At the r²SCAN level, Zn3MoN4 [Pmn21] shows a formation energy of -0.36 eV per atom.
According to r²SCAN, GaTi4N3 [P63/mmc] has a formation energy of -1.66 eV per atom.
According to r²SCAN, MnFeGa2 [Fm-3m] (no spin) has a formation energy of 0.32 eV per atom.
At the HSE06 level, In3AlO6 [Ia-3] shows a formation energy of -1.94 eV per atom.
At the r²SCAN level, ZrNbO$_4$ [C2/m, No. 12] shows a formation energy of -3.16 eV per atom.
According to r²SCAN, GaTaO$_4$ [Pnc2, No. 30] has a formation energy of -2.66 eV per atom.
According to r2SCAN+rVV10, Th2BaS5 [P21/c, #14] has a formation energy of -2.42 eV per atom.
According to r2SCAN+rVV10, NiAs-type NiTe [P6$_3$/mmc, No. 194] has a formation energy of -0.17 eV per atom. As measured, NiTe (P63/mmc) has a formation enthalpy of -37.6 kJ/mol (NiAs type, 298 K).
According to r2SCAN+rVV10, Cu$_3$VTe$_2$Se$_2$ [Cmm2, No. 35] has a formation energy of -0.41 eV per atom.
According to r2SCAN+U, Li4Ni3Ti3Sb2O16 [P1] has a formation energy of -2.27 eV per atom.
According to r²SCAN, Au$_2$TiAl [Fm$\bar{3}$m, No. 225] has a formation energy of -0.46 eV per atom.
At the r²SCAN level, TaMo [Cmmm, No. 65] shows a formation energy of -0.10 eV per atom.
According to r²SCAN, Hg$_2$BeTe$_3$ [Imm2, No. 44] has a formation energy of -0.26 eV per atom.
According to r2SCAN+rVV10, NaGa2Sn2 [I4/mmm] has a formation energy of -0.07 eV per atom.
According to r²SCAN, TiNbB2 [Amm2] has a formation energy of -0.89 eV per atom.
According to r²SCAN, LaTeI [Pnma] has a formation energy of -1.82 eV per atom.
According to r2SCAN+rVV10, La$_2$Hf$_2$O$_7$ pyrochlore has a formation energy of -3.90 eV per atom.
According to r²SCAN, lithium niobate-type MgTiO$_3$ has a formation energy of -3.22 eV per atom. Measurements on MgTiO3 (trigonal, R-3) find a formation enthalpy of -1572.6 kJ/mol (298 K).
At the r²SCAN level, RuSbO4 [I41md] shows a formation energy of -1.35 eV per atom.
At the HSE06+D3 level, AgCN [R3m] shows a formation energy of 0.56 eV per atom. Experiment gives AgCN (R3m) a formation enthalpy of 146.02 kJ/mol.
According to r2SCAN+U, FeUO$_4$ [Pca2$_1$, No. 29] has a formation energy of -2.76 eV per atom. Experiment gives FeUO4 (Pbcn) a formation enthalpy of -1600 kJ/mol (powder, oxide melt solution calorimetry).
At the HSE06 level, Th$_3$OsTe$_2$ [C2/m, No. 12] shows a formation energy of -1.12 eV per atom.
According to r2SCANh, PrGaO$_3$ [Pnma, No. 62] has a formation energy of -2.94 eV per atom.
According to r2SCAN+rVV10, Sr$_3$B$_2$N$_4$ [Pm$\bar{3}$m, No. 221] has a formation energy of -1.32 eV per atom.